DFT results

| crystal | symmetry | system | method | remark | result | expt. |
|---|---|---|---|---|---|---|
| Co2PtNi | Pmmm | on the lattice of Co2PtPd | LAK | - | calculated band gap 0.00 eV | - |
| TiMoC | I-4m2 | - | PET-OMat-S (machine-learned potential) | - | bulk modulus 189 GPa | - |
| La2GeSiO7 | Cm | - | DFT (PBEsol) | - | energy of formation -2.93 eV per atom | - |
| manganous sulfide | R-3m | - | revPBE+U | - | largest spin moment on one atom 4.515 μB | MnS (α, Fm-3m): ordered moment 5 μB (for Mn, low temperature, neutron diffraction) |
| ScInN2 | Amm2 | - | PET-OMat-S (machine-learned potential) | - | energy of formation -0.81 eV per atom | - |
| Pb2ZrTiO6 | I4mm | - | PBE0 | - | calculated smallest direct gap 4.463 eV | - |
| ordered GaTe0.5Se0.25S0.25 | P3m1 | - | PET-OMAD-S+D3(BJ) (machine-learned potential) | without LO-TO splitting | top optical phonon 306 cm⁻¹ | - |
| ordered PbTi0.5Hf0.5O3 | Pmm2 | -1% biaxial strain in the (001) plane | PET-OMat-S (machine-learned potential) | - | volume 13.9 Å³ per atom | - |
| MgCd2Zn2S5 | R3m | - | MACE-MPA-0 (machine-learned potential) | - | shear modulus (Hill average) 19.91 GPa; Young's modulus (Hill average) 53.49 GPa; elastic constant C11 89.22 GPa; elastic constant C12 40.55 GPa; elastic constant C13 36.49 GPa; elastic constant C33 105.8 GPa | - |
| InGa2N3 | Cm | +2% biaxial strain in the (100) plane, other dimensions held | GFN1-xTB (tight binding) | - | energy relative to the unstrained cell 7.501 meV/atom; mean in-plane stress, positive in tension 4.020 GPa | - |
| ordered In0.5Ga0.5S0.5Se0.5 | - | 2D sheet | HSE06 hybrid DFT | - | calculated smallest direct gap 3.018 eV | - |
| B2 ZnAu | Pm-3m | - | DFT (PBEsol) | - | density 14.21 g/cm³; mean distance to the nearest neighbour 2.710 Å; lattice constant a 3.129 Å; mean distance from the Zn site to its 8 nearest neighbours 2.710 Å | a = 3.147 Å (diffraction) |
| ordered ZnS0.6Se0.2Te0.2 | Imm2 | -1.5% biaxial strain in the (001) plane | r2SCAN meta-GGA | - | longest distance from S to its first shell of neighbours 2.353 Å; strain normal to the (001) plane 1.730 % | - |
| MgZnO2 | Pmn21 | - | WC | - | calculated band gap 1.71 eV | Mg0.5Zn0.5O (alloy): band gap 4.5 eV (film, metastable solid solution) |
| defect chalcopyrite CdGa2Te4 | I-4 | - | DFT (PBEsol) | - | volume 31.4 Å³ per atom | volume 31.32 Å³/atom (diffraction) |
| SnReSe4 | P2/m | - | DFT-LDA | - | density of states within about 0.2 eV of the Fermi level 0.828 states/eV per atom; largest spin moment on one atom 0.000 μB | - |
| ordered Na2Si0.5Ge0.5O3 | Cm | - | DFT (PBE) | - | volume 13.9 Å³ per atom | - |
| Pb2CdF6 | I4/mmm | - | r2SCAN+rVV10 | - | calculated smallest direct gap 4.785 eV | - |
| Ag3Cu3Bi2 | Pmm2 | -1.5% biaxial strain in the (001) plane | DFT (PBE) | - | volume 19.1 Å³ per atom | - |
| Fe3Co4Pt | I4/mmm | - | r2SCAN meta-GGA | - | calculated band gap 0.00 eV | - |
| tellurium(I) iodide | - | 2D sheet, +1.5% biaxial strain in its plane | DFT (PBEsol) | - | ionization potential 5.44 eV | - |
| Ba2CaTeO6 | I4/m | - | DFT (PBE) | doubtful: the cell is unstable against strain in DFT | elastic constant C11 182.0 GPa; elastic constant C12 69.89 GPa; elastic constant C13 60.48 GPa; elastic constant C33 193.0 GPa; elastic constant C44 -21.25 GPa | - |
| tungsten(IV) selenide | - | 2D sheet, on the lattice of WS2 | DFT (PBE) | without LO-TO splitting | top optical phonon 308 cm⁻¹ | - |
| In2AsN | P-4m2 | -3% biaxial strain in the (001) plane | r2SCAN+rVV10 | - | density of states within about 0.2 eV of the Fermi level 0.162 states/eV per atom; mean Fermi velocity 3.323 10⁵ m/s; energy relative to the unstrained cell 11.75 meV/atom; mean in-plane stress, positive in tension -2.960 GPa | - |